At the r2SCAN meta-GGA level, Ru$_2$Er$_3$Ge$_3$ (Cmcm) shows a volume of 19.5 Å³/atom.
At the r²SCAN+rVV10 level, W$_4$VSe$_{10}$ (R3m) shows a volume of 20.7 Å³/atom.
According to r²SCAN+rVV10, Ra$_2$NCl (R$\bar{3}$m) has a volume of 29.9 Å³/atom.
At the r2SCAN meta-GGA level, PbPdNpO6 (P-31c) shows a volume of 14.9 Å³/atom.
At the r2SCAN meta-GGA level, SrPd6Si4 (P-6m2) shows a volume of 15.7 Å³/atom.
According to r2SCAN meta-GGA, BeNa$_2$F$_4$ (P2$_1$/c) has a volume of 12.1 Å³/atom. Measurements on BeNa2F4 (P21/c) find a volume of 12.51 Å³/atom (diffraction).
According to r2SCAN meta-GGA, ZnCo$_2$Mn (P4/mmm) has a volume of 11.6 Å³/atom.
At the r²SCAN+rVV10 level, GdBr3·6H2O (P2/c, No. 13) shows a volume of 12.0 Å³/atom.
According to r²SCAN+U+rVV10, MnTl$_2$LiBr$_6$ (P2$_1$/c) has a volume of 28.0 Å³/atom.
According to r2SCAN meta-GGA, Sn$_2$Ga$_3$In$_2$ (P$\bar{1}$) has a volume of 24.4 Å³/atom.
According to r2SCAN meta-GGA, InAu$_6$Ti$_2$ (C2/m) has a volume of 17.5 Å³/atom.
At the r2SCAN meta-GGA level, Pd$_2$Ni$_5$Co (Immm) shows a volume of 11.9 Å³/atom.
At the r2SCAN meta-GGA level, Ru$_6$Hf$_5$Mg (Immm) shows a volume of 16.5 Å³/atom.
At the r2SCAN meta-GGA level, In$_3$Y$_7$C$_2$ (Cmmm) shows a volume of 24.3 Å³/atom.
According to r2SCAN meta-GGA, WBaO$_4$ (I4$_1$/amd) has a volume of 19.3 Å³/atom.
According to r²SCAN+rVV10, C30H38N6O2 (P-1) has a volume of 8.9 Å³/atom.